formula & space group & system & theory & remark & result & measured \\
\hline
LuScSi2O7 & C2, No. 5 & - & PBEsol & doubtful: it includes the strain energy of another functional's geometry & formation energy from the elements -3.27 eV per atom & - \\
Ba2TiSnO6 & Amm2 & +2% uniaxial strain along [001], other dimensions held & r2SCAN & doubtful & orientationally averaged effective hole mass (harmonic average) 1.195 m0 & - \\
Fe9Ga2Si & I4/mmm, No. 139 & - & vdW-DF-cx & - & electronic density of states near the Fermi level (within about 0.4 eV) 0.934 states/eV per atom; spin polarization near the Fermi level -28.10 %; highest spin magnetic moment among all atomic sites 2.466 Bohr magnetons & - \\
WO3 & Pm-3m & +1.6% uniaxial strain along [001] & GW (G₀W₀@PBE) & - & computed band-gap energy 1.02 eV & unstrained WO3 (phase not stated): band gap = 2.8 eV (orthorhombic) \\
Ge3Si & R3m, No. 160 & - & PBE0@PBE & - & computed minimum direct band gap 1.561 eV & - \\
Li3Bi & P6_3/mmc, No. 194 & +2.4% uniaxial strain along [11-20] & PBEsol & - & E_strained − E_unstrained 1.980 meV/atom; uniaxial normal stress (compression negative) 1.460 GPa & - \\
monoclinic ZrO2 & P21/c & - & r2SCAN+rVV10 & doubtful: it includes the strain energy of another functional's geometry & energy difference ΔE with respect to the fluorite structure -44.89 meV/atom & - \\
NiZnCr3O8 & Cmc2_1, No. 36 & - & PBE+U & - & highest spin magnetic moment among all atomic sites 2.280 Bohr magnetons & - \\
CaAg2O2 & I41/amd & - & r2SCAN & - & V/N 15.3 Å^3/atom & - \\
ZrPtS4 & P2/m, No. 10 & - & PET-MAD-S 1.6+D3(BJ) (machine-learned potential) & - & V/N 20.8 Å^3/atom & - \\
NbSSe & - & free-standing 2D crystal, +3% biaxial strain in its plane & PBE & without LO-TO splitting & highest-frequency Γ mode without LO–TO splitting 335 1/cm & - \\
MnPS3 & C2/m & - & rev-vdW-DF2 & - & highest spin magnetic moment among all atomic sites 4.156 Bohr magnetons & ordered moment = 4.43 μB (monoclinic layered, antiferromagnetic, for Mn, neutron powder diffraction) \\